CoBiS4 (C2/m, no. 12) by rVV10 => V/N 20.7 Å3/atom
Ba5MgS6 (C2/m, no. 12) by SevenNet-0 (machine-learned potential) => formation enthalpy -1.93 eV/atom
MnCo2Al (Fm-3m), +1.6% biaxial strain in the (001) plane, other dimensions held by WC => magnetic moment 1.01 μ_B/atom [experiment: unstrained MnCo2Al (Fm-3m): saturation moment per atom = 0.99 μB (polycrystal, 5 K, SQUID magnetometry)]
Cr3Si (Fm-3m), +0.8% uniaxial strain along [001] by PBEsol (remark: without LO-TO splitting) => top zone-centre optical mode 389 cm-1
Sn7Si3 (R3m, no. 160) by LDA => calculated energy band gap 0.00 eV
SrInAlGe2 (P3m1, no. 156) by PET-OMAD-S (machine-learned potential) => G_H 25.20 GPa, VRH Young's modulus 64.73 GPa, elastic tensor component C11 96.87 GPa, elastic tensor component C12 34.01 GPa, elastic tensor component C13 29.31 GPa, elastic tensor component C33 75.37 GPa
Ti4Si2CN (P-3m1, no. 164) by HSE06 => average DOS within approximately ±0.2 eV of the Fermi level 0.295 states/eV per atom
Hf2SSeTe2 (P3m1, no. 156) by rVV10 => a-axis lattice constant 3.869 Å, lattice constant c 12.88 Å, theoretical density 7.197 g cm⁻³, average nearest-neighbor distance 2.731 Å
COSe (R3m, no. 160), lattice parameters set to COS values by DSH => calculated energy band gap 6.90 eV
half-Heusler TiIrAs (F-43m) by PBEsol+DMFT => largest long-lived d-shell local moment in the paramagnetic state 0.034 μB, highest instantaneous on-site magnetic moment of the d electrons 1.539 μB
Y3ZnNiCuAl3 (P-6, no. 174) by r2SCAN => calculated energy band gap 0.00 eV
Au3Mn2 (I4/mmm) by SevenNet-0 (machine-learned potential) (remark: not the ground state) => formation enthalpy -0.08 eV/atom